Simulation summary

Compound	Space group	System	observed	Method	Remark	Result
cubic Li₃Cd	Fm3̄m	-	-	DFT-PBEsol	-	elastic stiffness c44 20.97 GPa; polycrystalline Poisson's ratio ν (Hill average) 0.331
cubic NbMo	Pm3̄m	-	Nb0.5Mo0.5 (alloy, bcc, Im-3m): Debye temperature = 380 K (calorimetric)	DFT (r2SCAN)	-	elastic stiffness c44 57.58 GPa; polycrystalline Poisson's ratio ν (Hill average) 0.345; longitudinal wave speed cL in a polycrystal 5.963 km s⁻¹; vt (polycrystal) 2.902 km s⁻¹; θD^el 378.6 K
tetragonal Cu₂PbSnTe₄	I4̄	-	-	SevenNet-0 (machine-learned potential)	-	elastic stiffness c44 8.36 GPa; polycrystalline Poisson's ratio ν (Hill average) 0.415; longitudinal wave speed cL in a polycrystal 2.744 km s⁻¹; vt (polycrystal) 1.048 km s⁻¹; θD^el 109.8 K
tetragonal CoPtAl₂	P4/mmm	-	-	PET-OMat-S (machine-learned potential)	-	elastic stiffness c44 99.56 GPa; polycrystalline Poisson's ratio ν (Hill average) 0.383
tetragonal KMgBi	P4/nmm	-	Debye temperature = 212 K (single crystal, calorimetric, T^3 term of heat capacity)	PET-OMAD-S (machine-learned potential)	-	elastic stiffness c44 9.80 GPa; polycrystalline Poisson's ratio ν (Hill average) 0.241; longitudinal wave speed cL in a polycrystal 2.825 km s⁻¹; vt (polycrystal) 1.651 km s⁻¹; θD^el 170.1 K
trigonal Pt₉Al₂Ge	P3̄m1	-	-	SevenNet-l3i5 (machine-learned potential)	-	elastic stiffness c44 53.87 GPa; polycrystalline Poisson's ratio ν (Hill average) 0.368; longitudinal wave speed cL in a polycrystal 4.169 km s⁻¹; vt (polycrystal) 1.906 km s⁻¹; θD^el 257.9 K
cubic CoAl (cobalt aluminide)	Pm3̄m	on the lattice of RuAl	unstrained CoAl (Pm-3m): Debye temperature = 630 K (calorimetric, adiabatic low-temperature calorimetry)	DFT (LDA)	-	elastic stiffness c44 88.85 GPa; largest local magnetic moment (spin contribution) 0.000 Bohr magnetons; polycrystalline Poisson's ratio ν (Hill average) 0.196; longitudinal wave speed cL in a polycrystal 5.818 km s⁻¹; vt (polycrystal) 3.577 km s⁻¹; θD^el 500.5 K
trigonal BeMn₂S₂Se	P3m1	-	-	MACE-MPA-0 (machine-learned potential)	not the ground state	elastic stiffness c44 9.98 GPa; polycrystalline Poisson's ratio ν (Hill average) 0.341; longitudinal wave speed cL in a polycrystal 3.897 km s⁻¹; vt (polycrystal) 1.915 km s⁻¹; θD^el 236.2 K
hexagonal Ti₃Pt₃GeSi₂	P6̄	-	-	MACE-MPA-0 (machine-learned potential)	-	elastic stiffness c44 95.59 GPa
rhombohedral Zr₄S₇Se	R3m	-	-	PET-MAD-S 1.6 (machine-learned potential)	-	elastic stiffness c44 26.43 GPa; polycrystalline Poisson's ratio ν (Hill average) 0.228; longitudinal wave speed cL in a polycrystal 4.595 km s⁻¹; vt (polycrystal) 2.728 km s⁻¹; θD^el 310.5 K
B2 MgRh	-	-	-	DFT-PBE	-	elastic stiffness c44 73.87 GPa
tetragonal RuCuAl₂	P4mm	-	-	MACE-MPA-0 (machine-learned potential)	-	elastic stiffness c44 86.44 GPa; polycrystalline Poisson's ratio ν (Hill average) 0.268; longitudinal wave speed cL in a polycrystal 6.242 km s⁻¹; vt (polycrystal) 3.513 km s⁻¹; θD^el 489.7 K
alpha-tantalum	-	-	C44 = 83 GPa (single crystal), Poisson's ratio = 0.342 (bcc), longitudinal speed of sound = 4100 m/s, or 4.1 km/s (bcc), transverse speed of sound = 2.03 km/s, Debye temperature = 240 K (bcc)	DFT-PBEsol	-	elastic stiffness c44 82.28 GPa; polycrystalline Poisson's ratio ν (Hill average) 0.345; longitudinal wave speed cL in a polycrystal 4.248 km s⁻¹; vt (polycrystal) 2.067 km s⁻¹; θD^el 265.7 K
tetragonal GaAlN₂	P4/mmm	-	-	PET-OMat-S (machine-learned potential)	-	elastic stiffness c44 228.7 GPa
rock-salt mercury sulfide	-	-	HgS (cinnabar, P3121): longitudinal speed of sound = 2.4 km/s, transverse speed of sound = 1.27 km/s; HgS (phase not stated): Debye temperature = 152 K (calorimetric, extrapolated to 0 K)	DFT-PBE	-	elastic stiffness c44 22.92 GPa; polycrystalline Poisson's ratio ν (Hill average) 0.391; longitudinal wave speed cL in a polycrystal 3.139 km s⁻¹; vt (polycrystal) 1.329 km s⁻¹; θD^el 160.4 K
rhombohedral CdZnGe₂O₆	R3	-	-	MACE-MPA-0 (machine-learned potential)	-	elastic stiffness c44 18.57 GPa; polycrystalline Poisson's ratio ν (Hill average) 0.307; longitudinal wave speed cL in a polycrystal 4.967 km s⁻¹; vt (polycrystal) 2.619 km s⁻¹; θD^el 390.4 K
rhombohedral Rb₂Cs₂PI	R3̄m	-	-	PET-MAD-S 1.6 (machine-learned potential)	-	elastic stiffness c44 3.93 GPa; polycrystalline Poisson's ratio ν (Hill average) 0.332; longitudinal wave speed cL in a polycrystal 2.007 km s⁻¹; vt (polycrystal) 1.006 km s⁻¹; θD^el 88.73 K
trigonal In₂Ga₃AlAs₆	P3m1	-	-	DFT-PBEsol	doubtful	elastic stiffness c44 30.36 GPa; polycrystalline Poisson's ratio ν (Hill average) 0.304; HV (empirical estimate) 4.331 GPa; longitudinal wave speed cL in a polycrystal 4.441 km s⁻¹; vt (polycrystal) 2.357 km s⁻¹; θD^el 269.9 K
tetragonal Rb₂AgBiCl₆ (rubidium silver bismuth chloride)	P4/mmm	-	-	PET-MAD-S 1.6 (machine-learned potential)	-	elastic stiffness c44 3.50 GPa
tetragonal Mn₃Co₃GaSi	P4mm	-	-	SevenNet-l3i5 (machine-learned potential)	doubtful: it relaxed to a cell whose proportions differ from the given one's by over 8%	elastic stiffness c44 124.8 GPa
ilmenite-type zinc metastannate	-	-	-	PET-MAD-S 1.6 (machine-learned potential)	-	elastic stiffness c44 36.01 GPa
rhombohedral AlNb₂Mo₃Co₇	R3m	-	-	SevenNet-l3i5 (machine-learned potential)	-	elastic stiffness c44 60.44 GPa; polycrystalline Poisson's ratio ν (Hill average) 0.364; longitudinal wave speed cL in a polycrystal 6.213 km s⁻¹; vt (polycrystal) 2.876 km s⁻¹; θD^el 410.8 K
tetragonal Sr₂CdGaBi₄	I4̄m2	-	-	PET-OMAD-S (machine-learned potential)	-	elastic stiffness c44 17.15 GPa
trigonal Al₄As₃Bi	P3m1	-	-	DFT-PBEsol	doubtful	elastic stiffness c44 23.94 GPa; polycrystalline Poisson's ratio ν (Hill average) 0.355; longitudinal wave speed cL in a polycrystal 4.435 km s⁻¹; vt (polycrystal) 2.105 km s⁻¹; θD^el 241.3 K